Compound & Space group & System & Method & Remark & Result & expt. \\
\hline
AlGa$_{2}$P$_{2}$As & I$\bar{4}$m2 & - & MACE-MPA-0 (machine-learned potential) & - & ΔE$_{f}$ -0.47 eV/atom & - \\
Ga$_{3}$As$_{2}$Sb & I$\bar{4}$m2 & - & DFT (PBEsol) & - & Hill-averaged shear modulus G$_{H}$ 36.49 GPa; Young's modulus (Voigt–Reuss–Hill average) 91.76 GPa; c$_{11}$ 118.0 GPa; c$_{12}$ 25.89 GPa; c$_{13}$ 45.82 GPa; c$_{33}$ 96.27 GPa & - \\
ordered CdS$_{0.5}$Se$_{0.5}$ & R$\bar{3}$m & - & PBE+SOC & doubtful & density of states N(E) averaged over approximately E$_{F}$ ± 0.2 eV 0.112 states/eV per atom & - \\
C$_{2}$Si$_{3}$ & Cm & [100] axis strained uniaxially by -3.6% & revPBE & - & density of states N(E) averaged over approximately E$_{F}$ ± 0.2 eV 0.112 states/eV per atom & - \\
LaScO$_{3}$ (lanthanum scandate) & R$\bar{3}$c & - & DFT (PBEsol) & - & harmonic average of the effective mass of holes over crystal directions 0.819 m₀ & - \\
Ge$_{3}$SSe$_{2}$ & P$\bar{3}$m1 & - & DFT (PBEsol) & - & lowest Γ-point phonon frequency excluding acoustic modes (imaginary reported as negative) -81.91 1/cm & - \\
AlGa$_{2}$P$_{2}$Sb & P3m1 & - & DFT-LDA & - & c$_{44}$ 38.34 GPa; Poisson's ratio ν$_{H}$ in the Hill approximation 0.263; Vickers hardness (empirical model) 6.292 GPa; longitudinal acoustic velocity (polycrystalline average) 5.472 km/s; S-wave velocity of the polycrystalline material 3.102 km/s; θ$_{D}$ from the mean sound velocity 364.4 K & - \\
ZnPbTe$_{2}$ & P3m1 & - & HSE06@PBE & - & calculated bandgap 0.53 eV & - \\
ordered Ga$_{0.5}$Al$_{0.5}$N & P3m1 & [0001] axis strained uniaxially by +2% & GW (G0W0@PBE) & - & calculated bandgap 4.08 eV & - \\
BiCuSe$_{2}$ & R3m & - & DFT-LDA & - & density of states N(E) averaged over approximately E$_{F}$ ± 0.2 eV 0.419 states/eV per atom; Fermi-surface average of v$_{F}$ 4.677 10⁵ m/s & - \\
PbSi$_{3}$C$_{2}$Ge$_{2}$ & P3m1 & - & r²SCAN+rVV10 & - & unit-cell parameter a 3.179 angstrom; c lattice constant 15.02 angstrom; density 5.823 g/cc; average nearest-neighbor distance 2.146 angstrom & - \\
ordered Mg$_{0.75}$Zn$_{0.25}$S & Pm$\bar{3}$m & - & DFT (PBEsol) & - & density 3.258 g/cc; average nearest-neighbor distance 2.570 angstrom; unit-cell parameter a 5.141 angstrom; mean bond length between the S site and its 6 nearest neighbours 2.570 angstrom & - \\
cubic HfO2 & Fm-3m & - & DFT (PBEsol) & - & Poisson's ratio ν$_{H}$ in the Hill approximation 0.308; longitudinal acoustic velocity (polycrystalline average) 6.204 km/s; S-wave velocity of the polycrystalline material 3.265 km/s; θ$_{D}$ from the mean sound velocity 493.4 K & HfO2 (P21/c): Debye temperature = 484 K (polycrystal, from elastic constants, from sonic-resonance elastic moduli); HfO2 (phase not stated): Poisson's ratio = 0.25 (bulk value) \\
Al$_{2}$LuLaO$_{6}$ & R3 & (0001)-plane biaxial strain: +1%, cell clamped out of plane & optB88-vdW & doubtful & conduction-band effective mass 0.48 m₀ & - \\
AlBiFe₂O₆ (aluminum bismuth iron oxide) & R3, rhombohedral & in the TiBiFe₂O₆ lattice & DFT (PBEsol) & - & total magnetic moment per atom 0.00 μB per atom & - \\
Y$_{2}$O$_{3}$ (yttrium(III) oxide) & P$\bar{4}$2$_{1}$c & (110)-plane biaxial strain: +2.4%, cell clamped out of plane & DFT (r2SCAN) & doubtful & harmonic average of the effective mass of holes over crystal directions 3.475 m₀ & - \\
Ca3MgO4 & P4/mmm & - & SevenNet-l3i5 (machine-learned potential) & without LO-TO splitting & highest optical phonon frequency at Γ 563 1/cm & - \\
α-gallium orthophosphate & P3$_{1}$21 & (0001)-plane biaxial strain: +2.4%, cell clamped out of plane & HSE06@PBE & - & calculated minimum direct band gap 6.313 eV & unstrained GaPO4 (P3121): band gap = 7.1 eV \\
Ir4SiGe & P-6m2 & - & DFT (PBEsol) & - & density 17.31 g/cc; average nearest-neighbor distance 2.511 angstrom; unit-cell parameter a 4.196 angstrom; c lattice constant 5.473 angstrom; d$_{avg}$ (Ir site to first-shell neighbours) 2.732 angstrom & - \\
PtSiCSn & P3m1 & (0001)-plane biaxial strain: +0.75% & rev-vdW-DF2 & - & density of states N(E) averaged over approximately E$_{F}$ ± 0.2 eV 0.312 states/eV per atom; E$_{strain}$ 0.970 meV/atom; average in-plane stress (σ$_{xx}$ + σ$_{yy}$)/2 (tensile > 0) 1.282 GPa & - \\
Ru$_{2}$CaSrO$_{6}$ & I$\bar{4}$2m & (001)-plane biaxial strain: -0.5% & DFT (PBE) & - & V/N 12.0 Å^3/atom & - \\
ZrN (zirconium mononitride) & P6$_{3}$/mmc & [1$\bar{1}$00] axis strained uniaxially by -1% & SevenNet-l3i5 (machine-learned potential) & - & lowest Γ-point phonon frequency excluding acoustic modes (imaginary reported as negative) 168.9 1/cm & - \\
ordered Al$_{0.375}$Ga$_{0.625}$N & Pmm2 & - & DFT (r2SCAN) & - & harmonic average of the effective mass of holes over crystal directions 0.452 m₀ & - \\
VTiO$_{4}$ & Pmmm & (001)-plane biaxial strain: -1% & DFT (PBEsol) & - & calculated bandgap 0.00 eV & - \\